1. hexagonal-diamond germanium (10-10), H-passivated thin film, t = 17.3 Å: DFT-PBEsol conduction band minimum below the vacuum level 3.82 eV
2. lead(II) selenite (PbSeO3) (P2_1/m): rVV10 reciprocal of the direction-averaged inverse hole effective mass 2.101 m0
3. TiPtNiAl3 (Amm2): SevenNet-l3i5 (machine-learned potential) (remark: doubtful: it relaxed to a cell whose proportions differ from the given one's by over 8%) Hill-averaged shear modulus GH 44.03 GPa, Young's modulus E in the Hill approximation 119.9 GPa, ν (Hill average) 0.362, longitudinal sound velocity vl (polycrystalline) 5.223 km/s, vt (polycrystal) 2.431 km/s, θD from elastic constants 336.4 K
4. W2Cr2PN3 (P3m1): DFT-PBE theoretical density 11.06 g/cc, mean NN distance 2.149 Å, lattice parameter a 2.852 Å, c-axis length 11.61 Å, N–neighbour distance averaged over the 6 closest atoms 2.132 Å, P–neighbour distance averaged over the 6 closest atoms 2.401 Å
5. SnGeSSe3 (P3m1), Bi substituting for Se (site 3 of 3), 1 in 12: r2SCAN+rVV10 (remark: doubtful: it includes the strain energy of another functional's geometry) energy of substitution 0.47 eV
6. Sb2SeTe2, neutral vacancy on the tellurium sublattice in a sheet, 35-atom supercell: HSEsol E_vac − E_VBM 4.91 eV
7. MnFeNi2 (I-4m2): MEAM (force field) average volume per atom 11.6 Å³/atom
8. Ta3S2O2 (Pm): DFT-PBEsol formation energy from the elements -1.50 eV per atom
9. CaZn2Sb2 (P-3m1), (10-11) surface, 10.4 Å film: DFT-r2SCAN conduction band minimum below the vacuum level 3.50 eV
10. LiPd4AgAl2 (R-3m): DFT-PBEsol lattice parameter a 4.280 Å, c-axis length 21.26 Å
11. TaNb3S4Se4 (P3m1), neutral vacancy on the niobium sublattice (site 1 of 3), 36-site supercell, all Δμ = 0 relative to the elemental phases: PBE+D3(BJ) E_f 5.51 eV
12. Ga3N2As (Imm2): DFT (LDA) average DOS within approximately ±0.2 eV of the Fermi level 0.047 states/eV per atom
13. ferroelectric LiNbO3 (R3c), N substituting for O, 1 in 24: DFT-r2SCAN lattice parameter a 5.142 Å, c-axis length 13.91 Å, ⟨dNN⟩ (dopant site, 4-fold coordination) 2.134 Å, ΔV/V (per-atom volumes) 0.564 %
14. η2-AlCu (100), 11.0 Å thick film: DFT-PBE average DOS within approximately ±0.2 eV of the Fermi level 0.336 states/eV per atom
15. ZrSn2S6, antimony-for-tin substitution in a sheet, 1 out of 6: DFT-PBE energy of substitution 0.68 eV
16. Ba4SrCdO6 (Pmmm): SevenNet-l3i5 (machine-learned potential) (remark: doubtful: the cell and its end members may not have kept one structure) excess enthalpy over a mechanical mixture of Pmmm Sr5CdO6 and Pmmm Ba5CdO6 8.502 meV/atom
17. hexagonal graphite (carbon), sheet, 2-layer-thick film: rVV10 vacuum work function 4.33 eV; vs experiment: C (graphene, P63/mmc): work function = 4.6 eV (monolayer)
18. ZrGe3Si2N8 (R-3m), neutral N vacancy (next to 1 Si), 28-atom cell: DFT-PBEsol maximum host-atom displacement 0.335 Å
19. MgZnO2 (P3m1), neutral magnesium on the zinc site (site 2 of 2), 32-site supercell, all Δμ = 0 relative to the elemental phases: DFT-PBE E_f -2.48 eV
20. TlAlPAs (11-20) (P3m1), 8.2 Å thick film: PET-OMAD-S (machine-learned potential) surface energy σ 0.45 J m-2
21. Ag2Cu2Al (11-20) (R3m), 7.0 Å thick film: DFT-PBEsol vacuum work function 4.36 eV
22. BaCuF4 (Cmc2_1): DFT-PBEsol (remark: doubtful) net spin moment 0.17 μB per atom
23. CrB-type calcium monosilicide (001), 5.8 Å thick film: DFT-r2SCAN (remark: doubtful: it includes the strain energy of another functional's geometry) surface energy σ 0.97 J m-2
24. TiWCo6 (P4/mmm), Zr substituting for Ti, 1 in 4: DFT-PBE energy of substitution 0.53 eV
25. alpha-cristobalite silicon(IV) oxide, antimony-for-silicon substitution, doped with 25% antimony: MS2 total spin magnetic moment of the cell 1 Bohr magnetons, largest local magnetic moment (spin contribution) 0.227 Bohr magnetons
26. InScO3 (11-20) (R3c), 8.1 Å thick film: MACE-MPA-0 (machine-learned potential) surface energy σ 1.31 J m-2
27. In5P3Sb2 (100) (I-4m2), 8.7 Å thick film: DFT-r2SCAN E_vac − E_VBM 4.87 eV
28. LiGe (I4_1/amd): DFT-PBEsol formation energy from the elements -0.31 eV per atom
29. ZrTaNb4N6 (Cm): PET-MAD-S 1.6 (machine-learned potential) average volume per atom 11.2 Å³/atom
30. MgCd2O3 (P3m1), (11-20) surface, 6.9 Å film: RPBE E_vac − E_VBM 5.52 eV
31. tetragonal YOCl (P4/nmm), (100) surface, 5.9 Å film: DFT-PBE E_vac − E_VBM 6.68 eV
32. zinc-blende boron monophosphide (F-43m): DFT-r2SCAN computed band gap Eg 1.40 eV; vs experiment: band gap = 2.1 eV (indirect)